With DFT-LDA, we obtain for trigonal Ge<sub>3</sub>Si<sub>2</sub>C (P3m1, #156) (+0.8% biaxial strain in the (11-20) plane) an atomic volume of 18.1 A^3/atom. With r2SCAN meta-GGA, we obtain for half-Heusler ZrNiGe (+1.5% biaxial strain in the (001) plane) an atomic volume of 17.1 A^3/atom. With HSE06 hybrid DFT, we obtain for hexagonal LaCu<sub>2</sub>Sn<sub>3</sub> (P6/mmm, #191) an atomic volume of 22.9 A^3/atom. Calculations on epsilon-titanium(II) oxide (+1.5% biaxial strain in the (0001) plane) with GGA-PBEsol yield an atomic volume of 10.3 A^3/atom. In experiments on unstrained TiO (Fm-3m), the volume is 9.11 Å³/atom (diffraction). Calculations on Fe5NiGa2 (I4/mmm) (-3% biaxial strain in the (100) plane) with r2SCAN+rVV10 yield an atomic volume of 11.4 A^3/atom. With HSE06 hybrid DFT, we obtain for epsilon-Ag<sub>3</sub>Sn (Pmmn, #59) an atomic volume of 19.1 A^3/atom. In experiments on it, the volume is 18.49 Å³/atom (diffraction). With GGA-PBEsol, we obtain for tetragonal Cd<sub>4</sub>O<sub>3</sub>S (I-42m, #121) (at 12 GPa) an atomic volume of 14.3 A^3/atom. With PET-OMat-S+D3(BJ) (machine-learned potential), we obtain for Sr2SCl2 (P-3m1) an atomic volume of 28.5 A^3/atom. With r2SCAN meta-GGA, we obtain for monoclinic TlLiCa<sub>3</sub>O<sub>4</sub> (Cm, #8) an atomic volume of 16.5 A^3/atom. Calculations on triclinic TeSe<sub>3</sub>O (P1, #1) (-2% biaxial strain in the (010) plane) with HSE06 hybrid DFT yield an atomic volume of 28.5 A^3/atom. Calculations on orthorhombic InGaPAs (Pmm2, #25) with LAK yield an atomic volume of 25.3 A^3/atom. With PET-OMat-S (machine-learned potential), we obtain for rhombohedral ordered Si<sub>0.5</sub>Ge<sub>0.5</sub> (R-3m, #166) an atomic volume of 22.0 A^3/atom. Calculations on CoPdAg2In (P3m1) with GGA-PBEsol yield an atomic volume of 17.5 A^3/atom. With r2SCAN meta-GGA, we obtain for tetragonal Zn<sub>3</sub>SSe<sub>2</sub> (I-4m2, #119) (+1.6% biaxial strain in the (001) plane) an atomic volume of 21.9 A^3/atom. Calculations on tetragonal Ta<sub>2</sub>AgGa<sub>5</sub> (P4/mmm, #123) with SevenNet-0 (machine-learned potential) yield an atomic volume of 16.6 A^3/atom. With PET-OMat-S+D3(BJ) (machine-learned potential), we obtain for HP1-silicon(IV) sulfide (+2.4% uniaxial strain along [010]) an atomic volume of 22.4 A^3/atom. In the lab, unstrained SiS2 (I-42d) shows a volume of 21.34 Å³/atom (diffraction). With PET-OMat-S (machine-learned potential), we obtain for orthorhombic Li<sub>2</sub>BaSnTe<sub>2</sub>Se<sub>2</sub> (Fmm2, #42) an atomic volume of 31.1 A^3/atom. Calculations on K2HfRuO6 (Fm-3m) with SevenNet-0 (machine-learned potential) yield an atomic volume of 13.1 A^3/atom. With DFT-LDA, we obtain for rhombohedral ScZn<sub>2</sub>SbO<sub>6</sub> (R3, #146) an atomic volume of 10.9 A^3/atom. Calculations on trigonal SrBiAsO<sub>6</sub> (P312, #149) (-1.2% biaxial strain in the (0001) plane) with GGA-PBEsol yield an atomic volume of 14.0 A^3/atom. With GGA-PBEsol, we obtain for SrAl2Sb2 (R-3m) an atomic volume of 29.6 A^3/atom. Calculations on hexagonal NbAl<sub>2</sub> (P6/mmm, #191) with r2SCAN meta-GGA yield an atomic volume of 16.2 A^3/atom. Calculations on tetragonal CeSnO<sub>4</sub> (P4/mmm, #123) (1 + 1 superlattice) with HSE06 hybrid DFT yield an atomic volume of 12.0 A^3/atom. With GGA-PBEsol, we obtain for Ti2GaP (Cmcm) an atomic volume of 15.5 A^3/atom. With r2SCAN meta-GGA, we obtain for hexagonal AuCrO<sub>2</sub> (P6<sub>3</sub>/mmc, #194) (remark: not the ground state) an atomic volume of 12.0 A^3/atom. Calculations on Hf2SiP3 (P-4m2) with MACE-MPA-0 (machine-learned potential) yield an atomic volume of 16.5 A^3/atom. Calculations on tetragonal HfRu<sub>2</sub>B<sub>2</sub> (I4/mmm, #139) (at 4 GPa) with r2SCAN-L yield an atomic volume of 11.9 A^3/atom. With GGA-PBEsol, we obtain for tetragonal Ni<sub>6</sub>AlAs (P4/mmm, #123) an atomic volume of 10.9 A^3/atom. With HSE06 hybrid DFT, we obtain for trigonal In<sub>2</sub>Al<sub>2</sub>PBi<sub>3</sub> (P3m1, #156) an atomic volume of 31.8 A^3/atom. With DFT-LDA, we obtain for tetragonal ordered Si<sub>0.5</sub>Ge<sub>0.1</sub>Sn<sub>0.4</sub> (I-4m2, #119) an atomic volume of 24.8 A^3/atom. With SOGGA, we obtain for PbCd5Te3S3 (P1) an atomic volume of 29.8 A^3/atom. With r2SCAN meta-GGA, we obtain for rhombohedral BaRhAg<sub>2</sub> (R-3m, #166) an atomic volume of 25.3 A^3/atom.